We ran DFT-r2SCAN on Y₄AsO₄Cl (P2/m, no. 10) (+1% uniaxial strain along [010]) and found that its calculated band gap is 1.33 eV.
When zinc-blende HgSe is calculated with SevenNet-0+D3(BJ) (machine-learned potential), the mean atomic volume is 29.6 Å³/atom. As measured, it has a volume of 27.98 Å³/atom (diffraction).
When GaAl2B3Sb6 (P3m1) is calculated with DFT (LDA), the formation energy from the elements is 0.29 eV atom⁻¹.
When PbTiO3 (Pm-3m) (on the lattice of PbHfO3) is calculated with DFT-PBEsol, the calculated band gap is 1.64 eV.